Calculated properties

Q: What does DFT-HSE06 give for a Sn substitutional on Si (Sn_Si) (site 5 of 5) in triclinic CaSi2O5 (substituted fraction x = 1/8)?
A: The a-axis lattice constant is 6.740 Å, the b lattice parameter is 7.364 Å, the unit cell dimension c is 7.654 Å, the average distance from the impurity site to the 4 nearest atoms is 1.927 Å and the lattice volume change on a per-atom basis is 5.737 %.

Q: What does BEEF-vdW give for Ni7Co4Fe(001) surface (No. 2) (slab thickness = 18.0 Å)?
A: The calculated E_gap is 0.00 eV.

Q: What does HISS give for GaY2Si2 (No. 71)?
A: The D(E) averaged from about 0.2 eV below to about 0.2 eV above EF is 0.385 states/eV per atom.

Task: estimate the DFT-r2SCAN result for an Y substitutional on Sr (Y_Sr) in Cu4Ni4Sr3 (No. 121) (substituted fraction x = 1/9).
Answer: substitution energy E_sub -0.64 eV

Task: estimate the DFT-HSE06 result for Al substituting for Zn (site 1 of 2) in MgZn4Te5 (I-4m2) (1 in 12) (remark: doubtful: it includes the strain energy of another functional's geometry).
Answer: substitution energy E_sub 1.66 eV

Task: estimate the DFT-PBEsol result for a Zr substitutional on Ti (Zr_Ti) (site 1 of 2) in BiTi4N2S (No. 187) (substituted fraction x = 1/16).
Answer: D(E) averaged from about 0.4 eV below to about 0.4 eV above EF 0.530 states/eV per atom

Task: estimate the TM result for ordered Ba0.5Sr0.5Ni2Zn3 (No. 38) (remark: doubtful: it includes the strain energy of another functional's geometry).
Answer: enthalpy of formation -0.18 eV per atom

Q: What does r²SCAN+rVV10 give for Sn2La5Ge (No. 55)?
A: The D(E) averaged from about 0.4 eV below to about 0.4 eV above EF is 0.903 states/eV per atom.

Q: What does DFT-r2SCAN give for a (0001) slab of NiPd3 (approx. thickness 9 Å, Co instead of the outermost Pd)?
A: The D(E) averaged from about 0.2 eV below to about 0.2 eV above EF is 1.019 states/eV per atom, the spin polarization near the Fermi level is -68.14 % and the largest single-site spin moment (m_max) is 2.143 μ_B.

Q: What does DFT-r2SCAN give for the (101) surface of SrPd4Si4 (I4/m) (8.0 Å film)?
A: The mean NN distance is 2.444 Å, the height difference between the highest and lowest nuclei in the film is 6.606 Å and the minimum distance between any two atoms is 2.336 Å.

Q: What does BEEF-vdW give for the (11-20) surface of SrLaPt2As2 (P-3m1) (6.4 Å film)?
A: The electron work function is 4.09 eV.

Q: What does r²SCAN+SOC give for P substituting for S (site 4 of 8) in Ta2NbWS8 (P3m1) (1 in 32) (remark: doubtful: the cells may differ in a second way, such as a distortion that only some of them made, so their differences needn't come from the stated change)?
A: The D(E) averaged from about 0.4 eV below to about 0.4 eV above EF is 0.464 states/eV per atom.

Task: estimate the DFT-r2SCAN result for ordered Mo0.25W0.75SiGe (No. 71).
Answer: calculated E_gap 0.00 eV

Task: estimate the AM05 result for the (10-10) surface of SrCaGe (P-62m) (13.9 Å film) (remark: doubtful: it includes the strain energy of another functional's geometry).
Answer: specific surface energy 0.82 J m⁻²

Task: estimate the r²SCAN+D3(BJ) result for Se3S5 (No. 1) (remark: doubtful).
Answer: mh* (harmonic average over directions) 0.396 m₀

Task: estimate the HSE12s result for the (100) surface of FePd2Ni5 (I4/mmm) (5.5 Å film).
Answer: D(E) averaged from about 0.2 eV below to about 0.2 eV above EF 0.275 states/eV per atom, spin polarization near the Fermi level -8.45 % and largest single-site spin moment (m_max) 3.487 μ_B

Q: What does DFT-PBEsol give for BaScAuS3 (Cmcm) (remark: without LO-TO splitting)?
A: The top zone-centre optical mode is 325 1/cm.

Q: What does DFT-r2SCAN give for Y3Ga2Sn2 (C2/m)?
A: The atomic volume is 24.8 A^3/atom.

Task: estimate the DFT-PBEsol result for IrLaCa2(110) surface (No. 62) (slab thickness = 8.9 Å).
Answer: specific surface energy 0.69 J m⁻²

Q: What does r²SCAN-L give for Zr2FePd (P4/mmm)?
A: The calculated E_gap is 0.00 eV.

Task: estimate the DFT-r2SCAN result for Al6Co6VNb4TaLi6 (No. 1).
Answer: bulk elastic modulus 138 GPa

Q: What does r²SCAN+D3(BJ) give for a neutral Br monovacancy (V_Br) in RbGeFBr2 (No. 11) (supercell size: 40 atoms)?
A: The total magnetic moment per cell is 1 μ_B.

Task: estimate the r²SCAN+SOC result for a neutral Pd monovacancy (V_Pd) (4-fold site) in Pd2RbF5 (No. 74) (supercell size: 32 atoms).
Answer: D(E) averaged from about 0.4 eV below to about 0.4 eV above EF 0.253 states/eV per atom

Q: What does HISS give for fergusonite lutetium orthoniobate?
A: The calculated widest band gap in the vicinity of the Fermi level is 6.068 eV and the calculated HOMO-LUMO energy gap ΔEHL is 6.068 eV.

Q: What does DFT-PBEsol give for RhIrTi2(001) surface (No. 63) (slab thickness = 4.3 Å)?
A: The D(E) averaged from about 0.2 eV below to about 0.2 eV above EF is 0.960 states/eV per atom.

Q: What does r²SCAN+D3(BJ) give for an atomically thin sheet of TaHf2Se6 (No. 12) (1-layer-thick film) (remark: doubtful)?
A: The electron work function is 4.99 eV.

Q: What does optB88-vdW give for an In substitutional on Bi (In_Bi) in Bi2AuY (No. 123) (substituted fraction x = 1/16) (remark: doubtful: it includes the strain energy of another functional's geometry)?
A: The substitution energy E_sub is -0.30 eV.

Q: What does PET-OMat-S (machine-learned potential) give for TbTl3 (Pm-3m) (remark: not the ground state)?
A: The enthalpy of formation is -0.27 eV per atom.
In the lab, it shows a formation enthalpy of -34.08 kcal/mol, or -0.3695 eV/atom (AuCu3 type, 298 K, DTA).

Task: estimate the DFT-HSE06 result for ordered InAs0.6Sb0.4(001) surface (No. 12) (slab thickness = 13.1 Å).
Answer: calculated E_gap 0.00 eV
In experiments on InAs0.6Sb0.4 (random alloy without CuPt ordering, F-43m), the band gap is 0.12 eV (film, 13 K, photoluminescence).

Q: What does DFT-PBEsol give for a Te substitutional on Sb (Te_Sb) (site 3 of 3) in ordered In0.5Ga0.5As0.25Sb0.75 (No. 6) (substituted fraction x = 1/12)?
A: The calculated HOMO-LUMO energy gap ΔEHL is 0.000 eV.

Task: estimate the DFT-HSE06 result for NiNb4As(101) surface (No. 124) (slab thickness = 5.8 Å).
Answer: D(E) averaged from about 0.2 eV below to about 0.2 eV above EF 0.727 states/eV per atom

Task: estimate the DFT-PBEsol result for neutral La on the Os site (La_Os) in Os2LaB2 (No. 70) (relative to the pure elements, supercell of 30 atoms).
Answer: defect formation enthalpy ΔHf 1.87 eV